First-principles data

Formula & Symmetry & System & Functional & Result & measured \\
\hline
HfZr2S2Se4 & P3m1 & - & B3LYP & calculated smallest direct gap 2.053 eV & - \\
KAlO2 & Pbca & - & DD-r²SCANH & calculated smallest direct gap 8.199 eV & - \\
Ta$_2$N$_2$SO & P$\bar{1}$ & - & HSE06 & calculated smallest direct gap 1.472 eV & - \\
Cd5Be3S7Te & Cm & -1% uniaxial strain along [010] & r²SCAN0 & calculated smallest direct gap 3.255 eV & - \\
ordered Hg$_{0.5}$Zn$_{0.5}$Se & Cm & - & HSE12 & calculated smallest direct gap 1.047 eV & - \\
HfGeO$_4$ & Cmmm & (100) plane strained biaxially by -3.6% & r2SCAN & calculated smallest direct gap 2.404 eV & - \\
Pb$_2$SiO$_4$ & Pnma & at 7.5 GPa & HSE06 & calculated smallest direct gap 4.192 eV & - \\
wurtzite MgSe & P6$_3$mc & -1.5% [11$\bar{2}$0] uniaxial strain & r2SCAN & calculated smallest direct gap 3.381 eV & unstrained MgSe (zincblende, F-43m): band gap = 4.0 eV \\
orthorhombic tridymite (SiO2) & C2221 & +0.8% biaxial strain in the (010) plane & DSH & calculated smallest direct gap 10.62 eV & unstrained SiO2 (P42/mnm): optical gap = 8.75 eV (single crystal, 290 K, optical absorption threshold) \\
RuCu$_2$O$_2$F$_4$ & C2/m & fixed RuAg$_2$O$_2$F$_4$ cell & PBEsol & calculated smallest direct gap 0.707 eV & - \\
tetragonal scheelite LuNbO$_4$ & - & (001) plane strained biaxially by +0.8% & PBEsol & calculated smallest direct gap 3.844 eV & - \\
GaSbO4 & C2/m & +2.25% shear strain between [010] and [001] & HSE12 & calculated smallest direct gap 3.842 eV & - \\
Ca$_3$SrNb$_2$O$_9$ & P$\bar{3}$m1 & - & PBEsol+SOC & calculated smallest direct gap 2.993 eV & - \\
In$_3$AlP$_2$Sb$_2$ & P$\bar{4}$m2 & - & r²SCAN+rVV10 & calculated smallest direct gap 0.530 eV & - \\
Al$_2$Ga$_3$N$_3$As$_2$ & C2 & (001) plane strained biaxially by -3% & r2SCAN & calculated smallest direct gap 1.728 eV & - \\
ordered Sc$_{0.625}$Ga$_{0.375}$N & Cmmm & - & DSH & calculated smallest direct gap 1.998 eV & - \\
MgSnBr$_6$ & R$\bar{3}$ & - & r2SCAN & calculated smallest direct gap 1.619 eV & - \\
Cs$_3$SO$_4$F & I4/mcm & - & HSE06 & calculated smallest direct gap 6.835 eV & - \\
ZnTl$_3$AsSe$_4$ & P1 & fixed ZnIn$_3$AsSe$_4$ cell & HSE06 & calculated smallest direct gap 0.742 eV & - \\
GeSi$_5$ & P$\bar{3}$m1 & +2% strain along [0001], no Poisson relaxation & HSE06@PBE & calculated smallest direct gap 1.782 eV & - \\
Ba$_2$SnTe$_3$ & C2/c & under biaxial strain of +1.5% in the (001) plane, other dimensions fixed & HSE06 & calculated smallest direct gap 2.408 eV; energy relative to the unstrained cell 3.633 meV/atom; mean in-plane stress, positive in tension 0.978 GPa & - \\
cubic perovskite LaAlO$_3$ & - & (001) plane strained biaxially by +1% & HSE06@PBE & calculated smallest direct gap 5.186 eV & unstrained LaAlO3 (R-3c): band gap = 5.6 eV (single crystal, optical measurement) \\
SeO2 & P42/mbc & at 4.5 GPa & HSE06+D3(BJ) & calculated smallest direct gap 5.157 eV; median energy of the optical transitions 8.599 eV & - \\
SnPt2S4Se2 & P3m1 & - & r²SCANh & calculated smallest direct gap 1.684 eV & - \\
ordered Mo$_{0.5}$W$_{0.5}$S$_2$ & P$\bar{6}$m2 & - & HSE06 & calculated smallest direct gap 1.950 eV; median energy of the optical transitions 4.718 eV & Mo0.5W0.5S2 (alloy, P63/mmc): smallest direct gap = 1.92 eV (80 K, reflectance) \\
Ba$_2$Al$_2$O$_5$ & P4/mmm & - & PBEsol & calculated smallest direct gap 1.143 eV & - \\
C$_{18}$H$_4$F$_4$N$_4$S$_4$ & P$\bar{1}$ & - & r²SCAN+rVV10 & calculated smallest direct gap 1.626 eV & - \\
SrY$_2$Cl$_8$ & P4/mmm & - & MS2 & calculated smallest direct gap 3.724 eV & - \\
Mg3V2Se8 & R-3m & - & PBEsol & calculated smallest direct gap 0.404 eV & - \\
S & P2$_1$/c & at 6 GPa & HSE12s & calculated smallest direct gap 2.851 eV & - \\
Sn$_2$HgZn$_2$Te$_5$ & R3m & - & HSE12 & calculated smallest direct gap 0.997 eV & - \\
Cd3Ga3Si2SbO14 & P321 & - & GW (G₀W₀@r²SCAN) & calculated smallest direct gap 4.396 eV; median energy of the optical transitions 12.22 eV & - \\